Calculated properties

At the DFT-r2SCAN level, Ir₅Ta₃Sc₂ (Cmcm, no. 63) shows a density ρ of 16.07 g/cm³, an energy above the convex hull of competing phases of 48 meV per atom, an atomisation energy per atom of 7.55 eV per atom and a N(E_F) of 0.32 per eV per atom. At the r2SCAN+rVV10 level, GaCoSb₂ (Cmce, no. 64) shows a V/N of 19.6 A^3/atom. At the DFT-r2SCAN level, Ga₂Co₂Gd (I4/mmm, no. 139) shows a magnetic moment of 0.00 μ_B/atom. At the r2SCAN+DMFT at 600 K with U = 7.6 eV and a fixed double counting, paramagnetic level, CaLa2Fe3Ru3Si6 (I-4m2) (u: 7.6, double counting: fixed, bands: r2scan, kelvin: 600) shows an E_g (DMFT, paramagnetic) of 0.0 eV, a largest long-lived local moment of the paramagnet along a single axis from dynamical mean-field theory of 0.95 μB and a largest equal-time local moment ⟨m_z²⟩^(1/2) from dynamical mean-field theory (DMFT) of 1.93 μB. According to G0W0@r2SCAN, ScCsGeSe₄ (I4̄, no. 82) has a calculated direct–fundamental quasiparticle gap difference (G₀W₀, electron–hole interaction neglected) of 0.13 eV. According to DFT-r2SCAN, Zn₂La (Imma, no. 74) has a density ρ of 6.75 g/cm³, an energy above the convex hull of competing phases of -47 meV per atom, an atomisation energy per atom of 2.69 eV per atom and a N(E_F) of 0.87 per eV per atom. At the DFT-r2SCAN level, Ba2TiSiP4 (P-4m2) shows a V/N of 24.2 A^3/atom. At the DFT-HSE06 level, Li2CoP4O12 (P2/c) shows a maximum magnetic moment on an individual atom of 2.60 μB, a magnetic polarization J of 0.00 T and an energy of the lowest non-ferromagnetic order relative to the ferromagnetic state of -2 meV per magnetic atom. At the DFT-r2SCAN level, K₂FrAs (Fm3̄m, no. 225) shows a formation energy of -0.40 eV per atom. At the HSE06+D3 level, SnScSbS₅ (P2₁/m, no. 11) shows a formation energy of -0.96 eV per atom. According to DFT-r2SCAN, Al₃MgO (P4/mmm, no. 123) has a density ρ of 2.80 g/cm³, an energy above the convex hull of competing phases of 240 meV per atom, an atomisation energy per atom of 4.01 eV per atom and a N(E_F) of 0.22 per eV per atom. According to DFT-r2SCAN, Ba2AgC (P1) has a formation energy of -0.18 eV per atom. According to DFT-r2SCAN, the (100) surface of Cr2P (Pnnm) has a surface energy of 1.46 J/m^2. According to r2SCAN+U, FeNi₂F₇ (C222₁, no. 20) has a formation energy of -2.41 eV per atom. At the r2SCAN+rVV10 level, MoPtS₄ (P4₂/mcm, no. 132) shows a V/N of 25.4 A^3/atom. According to DFT-HSE06, ScCa₃PS₃ (P4/mmm, no. 123) has a calculated smallest direct gap of 0.80 eV. According to HSE06, with r2SCAN's spin-orbit correction, Sn₆PbGeS₈ (R3, no. 146) (light: lamp, lifetime: 1, gap: HSE06, bands: semilocal) has a calculated absorber band gap in the cell of 1.65 eV. At the DFT-r2SCAN level, Eu₂Si (Pnma, no. 62) shows a V/N of 28.9 A^3/atom. Experimentally, Eu2Si (Pnma) has a volume of 30.87 Å³/atom (diffraction). According to DFT-r2SCAN, ZnTi2Te4 (Fd-3m) has a K_0 of 55 GPa. At the DFT-r2SCAN level, GaMn₂Li (F4̄3m, no. 216) shows a V/N of 14.0 A^3/atom. At the DFT-r2SCAN level, HfGaN (P3m1, no. 156) shows a formation energy of -0.92 eV per atom. According to DFT-r2SCAN, YMn3AlB (Amm2) has a formation energy of -0.31 eV per atom. According to r2SCAN+DMFT at 600 K with a fixed double counting, FeKB₃As (I4/mmm, no. 139) (double counting: fixed, bands: r2scan, kelvin: 600) has a magnetic-ion PDOS normalized to the total DOS at the poorer DMFT gap edge (0 when the gap is absent or determined by a wide band) of 0.00 %. At the DFT-r2SCAN level, MoMg₃ (P3̄m1, no. 164) shows a density ρ of 3.67 g/cm³, an energy above the convex hull of competing phases of 288 meV per atom, an atomisation energy per atom of 2.40 eV per atom and a N(E_F) of 0.42 per eV per atom. According to DFT-r2SCAN, BaMgGe (P4/nmm) has a formation energy of -0.64 eV per atom. At the r2SCAN+rVV10 level, BeHg₃S₄ (P6₃mc, no. 186) shows a formation energy of -0.43 eV per atom. At the r2SCAN+rVV10 level, LaNbV2Se5 (P4/nbm) shows a maximum magnetic moment on an individual atom of 1.01 μB, a magnetic polarization J of 0.00 T, an absolute DOS spin polarization at E_F of 0.00 % and an energy of the lowest non-ferromagnetic order relative to the ferromagnetic state of -15 meV per magnetic atom. According to r2SCAN+rVV10, the (102) face of Mg₈Bi₂Te₅ (C2, no. 5) has a surface energy of 0.53 J/m^2. At the DFT-r2SCAN level, GaAuBaO₄ (P2/c, no. 13) shows a V/N of 16.6 A^3/atom. At the DFT-r2SCAN level, wurtzite LiBr (P63mc) shows a minimum principal strain per unit electric field along the polar axis of -8.0 pC/N, a maximum thickness-shear mode (TSM) coupling k² of 8.9 %, a maximum e31,f of 0.27 C/m2 and a (e31,f²/ε)_max of 1.6 GPa. According to DFT-HSE06, B₄N₄Se₃ (P2, no. 3) has a calculated smallest direct gap of 2.68 eV. At the r2SCAN+rVV10 level, RhOSe (Iba2, no. 45) (remark: the magnetic order is undecided) shows a magnetic moment of 0.09 μ_B/atom.